First-principles data

corundum-type V2O3 (R-3c), +2% uniaxial strain along [11-20] by SevenNet-0 (machine-learned potential) => volume 10.8 Å³ per atom [measured: unstrained V2O3 (R-3c): volume = 9.91 Å³/atom (diffraction)]
monoclinic tritin tetroxide (#14), under uniaxial strain of -0.75% in the [001] direction by AK13 => hole mass (harmonic mean over directions) 3.138 m_e
CH2As4 (P1) by HSE06+D3 => computed band gap 1.70 eV
tetragonal Al2Ba2InS8V (#111) by HSE06 hybrid DFT => density 3.277 g/cm³, mean distance to the nearest neighbour 2.425 Å, lattice constant a 7.843 Å, lattice constant c 6.186 Å, mean distance from the Ba site to its 8 nearest neighbours 3.292 Å